Calculations on intermetallic Sc2AgAl (Cmcm) with HISS yield a volume of 20 Å³ per atom.
Calculations on orthorhombic gadolinium scandate (uniaxial [001] strain of -1%) with HSE yield a volume of 12 Å³ per atom. Experimentally, unstrained GdScO3 (Pnma) has a volume of 12.47 Å³/atom (diffraction).
Calculations on InBN2 (P-4m2) (at p = 4.5 GPa) with PET-MAD-S 1.6 (machine-learned potential) yield a volume of 10 Å³ per atom.
Calculations on gallium tantalate (C2/m) with PET-OMAD-S (machine-learned potential) yield a volume of 12 Å³ per atom.